Simulation summary

[MACE-MPA-0 (machine-learned potential)] Rb4GeO4 [P-1]: volume = 22.2 Å^3/atom [lab value: Rb4GeO4 (P21/c): volume 20.65 Å³/atom (diffraction)]
[DFT-PBEsol] cobalt magnesium aluminum silicide (Co6Mg3Al2Si) [No. 71]: B_0 = 158 GPa
[DFT-HSE06] Ag2GaAl6 [C2/m], (100) surface, 8.5 Å film: work function Φ = 4.07 eV
[DFT-HSE06] ordered PbS0.25Se0.75 [No. 65], I-on-Se substitution (site 1 of 2), substitution level 1/12 (remark: doubtful: the k-mesh, or the interpolation on it, may be too coarse): theoretical largest spacing between adjacent energy levels near the Fermi level = 0.816 eV
[mBEEF] layered LiRhO2 [R-3m], Cd substituting for Li, 1 in 13 (remark: doubtful: it includes the strain energy of another functional's geometry): substitution energy E_sub = 4.69 eV
[DFT-HSE06] corundum-type diindium trioxide [No. 167], Li-on-In substitution, doped with 6.25% lithium: theoretical largest spacing between adjacent energy levels near the Fermi level = 1.446 eV, theoretical HOMO-LUMO energy gap ΔE_HL = 0.680 eV, net spin magnetisation per cell = 2 μ_B, largest atomic spin magnetic moment = 0.574 μ_B [lab value: undoped In2O3 (rhombohedral (corundum-type), from the matched diffraction card and hexagonal indexing, R-3c): optical gap 3.08 eV (powder, UV-visible absorption)]
[DFT-PBEsol] Hg4SSe3 [Pmn21], Cl substituting for Se (site 1 of 2), 1 in 12: substitution energy E_sub = -0.20 eV
[DFT-r2SCAN] rhodium germanide (Rh5Ge3) [No. 55], (100) surface, 13.5 Å thick film: specific surface energy = 1.58 J m⁻²